First-principles data

Q: What does PET-OMat-S (machine-learned potential) give for InAlAsSb (R3m)?
A: The average volume per atom is 23.9 A^3/atom.

Task: estimate the SCAN result for Ti3N2O3 (Cmc21).
Answer: computed direct band gap 2.227 eV

Task: estimate the SevenNet-0 (machine-learned potential) result for TiMoCu2 (P4mm) (remark: doubtful: it relaxed to a cell whose proportions differ from the given one's by over 8%).
Answer: lowest optical phonon frequency at Γ (imaginary shown as negative) 126.2 1/cm

Q: What does PET-OMAD-S+D3(BJ) (machine-learned potential) give for WSSe (P-3m1)?
A: The energy measured from that of the P-6m2 ordering with an unlike-pair fraction of 0% is -0.509 meV atom⁻¹.

Task: estimate the GGA-PBEsol result for NaAuO2 (P-3m1).
Answer: mass density 7.757 g cm⁻³, nearest-neighbor distance averaged over all atoms 2.297 Å, unit-cell parameter a 3.361 Å, c 5.512 Å and mean bond length between the Na site and its 8 nearest neighbours 2.638 Å

Task: estimate the AM05 result for CdCu3O4 (P3m1).
Answer: computed E_gap 0.00 eV

Task: estimate the PET-MAD-S 1.6 (machine-learned potential) result for HInO2 (Pmn21).
Answer: average volume per atom 10.0 A^3/atom
When it is measured, the volume is 9.80 Å³/atom (diffraction).

Task: estimate the mBJ result for Li2TaNbO6 (P4/m).
Answer: electron effective mass m* 0.60 m0